We ran PET-OMAD-S (machine-learned potential) on RbSnI3 [Pm-3m] and found that its bulk modulus B is 15 GPa.

We ran PET-OMat-S+D3(BJ) (machine-learned potential) on AlLiI4 [No. 109] and found that its bulk modulus B is 11 GPa.

When ZnCa4O5 [No. 139] is calculated with rigid-ion Morse (force field), the bulk modulus B is 123 GPa.

We ran Stillinger-Weber (force field) on CdHgTe2 [P3m1] and found that its bulk modulus B is 42 GPa.

We ran DFT-PBE on Zn2SeTe [P3m1] and found that its bulk modulus B is 48 GPa.

When Ga3SbAs2 [No. 119] is calculated with DFT-PBE, the bulk modulus B is 54 GPa.

We ran PET-MAD-S 1.6 (machine-learned potential) on AgPS2 [No. 148] and found that its bulk modulus B is 33 GPa.

When Al2Zr [No. 227] is calculated with PET-OMat-S (machine-learned potential), the bulk modulus B is 110 GPa.

We ran PET-OMat-S (machine-learned potential) on NiPdPtRu [No. 47] and found that its bulk modulus B is 219 GPa.

When TiSiO4 [No. 113] (on the lattice of GeSiO4) is calculated with r2SCAN+D3(BJ)-ATM, the bulk modulus B is 352 GPa.

When WMoTe4 [P-6m2] is calculated with PBE+D3(BJ), the bulk modulus B is 48 GPa.

When SnTiBa2O6 [No. 123] (on the lattice of Sr2TiSnO6) is calculated with DFT-PBE, the bulk modulus B is 194 GPa.

Experimentally, AlRu (Pm-3m) has a bulk modulus of 208 GPa (polycrystal, experimental column of Table 8). When B2 AlRu is calculated with DFT-PBE, the bulk modulus B is 200 GPa.

Experimentally, InAs (zincblende, F-43m) has a bulk modulus of 57.9 GPa. When 2H-InAs is calculated with SevenNet-0 (machine-learned potential), the bulk modulus B is 40 GPa.

When Ti3NbSi2Ge2 [No. 47] is calculated with PET-OMat-S (machine-learned potential), the bulk modulus B is 127 GPa.

Experimentally, Si (diamond, Fd-3m) has a bulk modulus of 98.8 GPa. When 4H-Si [No. 194] is calculated with DFT (LDA), the bulk modulus B is 97 GPa.